## B5P3AsSb in R3m
GGA-PBEsol results
formation energy: -0.1 eV/atom

## rhombohedral YOCl
PBEsol+D3(BJ) results
formation energy: -3.3 eV/atom
lab value: YOCl (P4/nmm): formation enthalpy = -1020 kJ/mol (powder, 298 K, oxide melt drop solution calorimetry)

## tetragonal MgHg₃S₄ in I4̄2m, #121
GGA-PBEsol results
formation energy: -0.5 eV/atom

## monoclinic Li₃Ga₃SSe₅ in Cm, #8
r²SCAN results
remark: doubtful: it includes the strain energy of another functional's geometry
formation energy: -0.8 eV/atom

## tetragonal ScV₃Ru₄ in P4/mmm, #123
HSE results
remark: doubtful: the cells may be in different spin or electronic states, so their differences needn't come from the stated change
formation energy: -0.5 eV/atom

## orthorhombic MgCd₂Zn₂S₅ in Imm2, #44
HSE results
formation energy: -1.0 eV/atom

## orthorhombic HfTa₂AlC₄ in Pmmm, #47
PET-OMAD-S (machine-learned potential) results
formation energy: -0.5 eV/atom

## tetragonal La₂RuAgC in P4/mmm, #123
RPA@r2SCAN results
formation energy: -0.2 eV/atom